First-principles data

Task: estimate the LDA result for ordered Ge₀.₅Si₂.₅C in Pmm2.
Answer: mean atomic volume 14.4 Å³ per atom

Q: What does r2SCAN give for ScTiFe₄ in F4̄3m (remark: doubtful)?
A: The mean atomic volume is 14.0 Å³ per atom.

Task: estimate the PBEsol result for δ-Pd₂Al₃ in P3̄m1 (under biaxial strain of -1% in the (112̄0) plane).
Answer: mean atomic volume 15.6 Å³ per atom

Experiment gives unstrained NbS (P63/mmc) a volume of 15.42 Å³/atom (diffraction).
Task: estimate the vdW-DF3-opt1 result for NiAs-type NbS (under biaxial strain of +1.5% in the (101̄0) plane).
Answer: mean atomic volume 15.6 Å³ per atom

Q: What does PBEsol+U give for Zn₂HfO₄ in C2/m?
A: The mean atomic volume is 12.4 Å³ per atom.

Task: estimate the MACE-MPA-0 (machine-learned potential) result for Zn2PtO4 in Cmmm.
Answer: mean atomic volume 11.9 Å³ per atom

Task: estimate the SevenNet-0 (machine-learned potential) result for Nd₂BiO₂ in I4/mmm.
Answer: mean atomic volume 22.8 Å³ per atom

Task: estimate the HSE06 result for As4Te3 in R-3m.
Answer: mean atomic volume 26.0 Å³ per atom

Q: What does r2SCAN give for Sb₂Al₃P₅ in I4̄m2 (under 3 GPa)?
A: The mean atomic volume is 22.5 Å³ per atom.

Task: estimate the GFN1-xTB (tight binding) result for ordered In₀.₂Ga₀.₆Al₀.₂N in R3m (under biaxial strain of +1.6% in the (0001) plane).
Answer: mean atomic volume 13.9 Å³ per atom

Q: What does PBEsol give for ordered ZrTaSi₀.₂₅Ge₀.₇₅ in Amm2 (remark: doubtful: it relaxed to a cell whose proportions differ from the given one's by over 8%)?
A: The mean atomic volume is 18.1 Å³ per atom.

Task: estimate the r2SCAN+rVV10 result for ZrAuCu in P6̄m2.
Answer: mean atomic volume 16.7 Å³ per atom

Task: estimate the PBEsol result for Hf3SnO8 in P-43m.
Answer: mean atomic volume 11.0 Å³ per atom

Task: estimate the PBEsol result for Mn₂CoMoO₆ in R3.
Answer: mean atomic volume 9.2 Å³ per atom

Task: estimate the LDA result for SrAg2Y in Fm-3m.
Answer: mean atomic volume 24.1 Å³ per atom

Task: estimate the r2SCAN result for V4N2PAs in P-6m2.
Answer: mean atomic volume 11.3 Å³ per atom

Q: What does PET-OMat-S (machine-learned potential) give for Al3PSb2 in I-4m2?
A: The mean atomic volume is 26.8 Å³ per atom.

Q: What does HSE06 give for MgAg₂Cu in I4/mmm?
A: The mean atomic volume is 16.4 Å³ per atom.

Task: estimate the PBEsol result for CuAg2C3N3S3 in Cm.
Answer: mean atomic volume 19.8 Å³ per atom

Task: estimate the MS0 result for Fr₂AsIBr₄ in I4mm.
Answer: mean atomic volume 44.2 Å³ per atom

Task: estimate the SOGGA result for Ta₄GaC₂As in P6̄m2.
Answer: mean atomic volume 13.9 Å³ per atom

Q: What does PBEsol give for TaInF₆ in Fm3̄m?
A: The mean atomic volume is 25.1 Å³ per atom.

When FeSb2 (Pnnm) is measured, the volume is 20.32 Å³/atom (diffraction).
Task: estimate the AM05 result for FeSb₂ in I4/mcm.
Answer: mean atomic volume 18.9 Å³ per atom

Task: estimate the PBEsol result for CaLaIn₄ in Imm2 (-3% [100] uniaxial strain).
Answer: mean atomic volume 26.7 Å³ per atom

In the lab, TeO2 (P212121) shows a volume of 15.23 Å³/atom (diffraction).
Q: What does MACE-MPA-0 (machine-learned potential) give for γ-TeO₂?
A: The mean atomic volume is 17.0 Å³ per atom.

Experiment gives unstrained MgMoN2 (P63/mmc) a volume of 9.68 Å³/atom (298 K, diffraction).
Task: estimate the PET-OMAD-S (machine-learned potential) result for layered hexagonal MgMoN₂ (under biaxial strain of +1.5% in the (101̄0) plane).
Answer: mean atomic volume 9.8 Å³ per atom

Task: estimate the r2SCAN+D3(BJ) result for 1T-HfSe₂ in P3̄m1 (+1% [0001] uniaxial strain).
Answer: mean atomic volume 25.3 Å³ per atom

In experiments on FeB2 (P6/mmm), the volume is 8.12 Å³/atom (diffraction).
Task: estimate the OFR2 result for FeB₂ in P6/mmm.
Answer: mean atomic volume 7.2 Å³ per atom

In the lab, Ga2Se3 (Cc) shows a volume of 24.56 Å³/atom (diffraction).
Task: estimate the rMS-RPBEl result for Ga₂Se₃ in I4₁md.
Answer: mean atomic volume 29.6 Å³ per atom

Task: estimate the GFN1-xTB (tight binding) result for ordered Sn₀.₃₇₅Si₀.₆₂₅ in R3m (under 8 GPa).
Answer: mean atomic volume 23.4 Å³ per atom

Q: What does MS0 give for InB₄P₄Sb in I4̄?
A: The mean atomic volume is 15.0 Å³ per atom.

Task: estimate the BEEF-vdW result for CrAl in Pm-3m (remark: not the ground state).
Answer: mean atomic volume 14.0 Å³ per atom